First-principles data

## KNaAu₂S₂ [Amm2]
MACE-MPA-0 (machine-learned potential) results
remark: doubtful: it relaxed to a cell whose proportions differ from the given one's by over 8%
volume: 28.6 Å³/atom

## Nb₂TaCN₂ [I4mm]
r2SCAN results
volume: 11.0 Å³/atom

## bismuth-I
PBEsol results
volume: 34.4 Å³/atom
observed: volume = 35.39 Å³/atom (diffraction)

## Li₂TaNbO₆ [R3]
PET-OMat-S (machine-learned potential) results
volume: 10.9 Å³/atom

## CoCu₂ [I4/mmm]
PBEsol results
volume: 11.0 Å³/atom

## vacancy-ordered double perovskite cesium hexachlorotungstate(IV) [Fm3̄m]
MACE-MPA-0 (machine-learned potential) results
volume: 33.8 Å³/atom
observed: volume = 29.87 Å³/atom (293 K, diffraction)

## Hf₂Zr₄CN₅ [C2/m]
r2SCAN results
volume: 12.0 Å³/atom

## Mg₅Zn₂O₇ [C2/m]
rigid-ion Morse (force field) results
volume: 9.4 Å³/atom